compound; space group; case; functional; remark; result; experimental value
ZnF2; Fm-3m; at 2.5 GPa; PBEsol; -; computed E_gap 3.44 eV; ZnF2 (P42/mnm) at ambient pressure: band gap = 7.0 eV
HfPtS4; No. 10; -; rev-vdW-DF2; doubtful; hole conductivity effective mass (directional harmonic mean) 0.664 m_0; -
Ag2CuSn; No. 25; (010)-plane biaxial strain: +1%; PBE+D3; -; "average DOS within approximately ±0.2 eV of the Fermi level 0.265 states/eV per atom; half-trace of the in-plane stress tensor (compression negative) 1.319 GPa"; -
willemite-II Si3N4; No. 220; (111)-plane biaxial strain: -2.4%; PET-OMAD-S (machine-learned potential); -; "elastic strain energy 21.22 meV per atom; half-trace of the in-plane stress tensor (compression negative) -15.15 GPa"; -
ordered Ga0.5Al0.5Sb; No. 156; -; PET-OMAD-S (machine-learned potential); -; softest optical mode frequency at q = 0 (negative if unstable) 43.50 1/cm; -
InGa3Al4N8; No. 8; +1.5% [001] uniaxial strain, lateral dimensions fixed; PBEsol; -; "hole conductivity effective mass (directional harmonic mean) 0.738 m_0; elastic strain energy 2.532 meV per atom; axial stress under uniaxial loading (tensile positive) 4.915 GPa"; -
rock-salt NbC; -; -; r²SCAN; -; E_form -0.70 eV per atom; formation enthalpy = -33.2 kcal/mol (298 K)
ordered Sc0.6In0.4N; No. 139; -; PET-MAD-S 1.6 (machine-learned potential); -; E_form -1.30 eV per atom; -
AlPO4; No. 82; (001)-plane biaxial strain: -0.75%; r²SCAN; -; mean atomic volume 15.2 A^3/atom; unstrained AlPO4 (I-4): volume = 12.94 Å³/atom (diffraction)
Ni3Cu5; Cm; +2.25% biaxial strain in the (001) plane; PBEsol; -; "a 8.055 Å; length of lattice vector b 3.618 Å; c-axis lattice parameter 6.835 Å; calculated density 9.165 g cm⁻³; average nearest-neighbor distance ⟨dNN⟩ 2.448 Å; d_min(Cu–first shell) 2.453 Å"; -
LaSmCr2O6; No. 26; -; PBE+U; -; E_form -3.18 eV per atom; -
Ba2TiVS6; P-3m1; -; PBE; -; maximum local spin moment 0.223 μ_B; -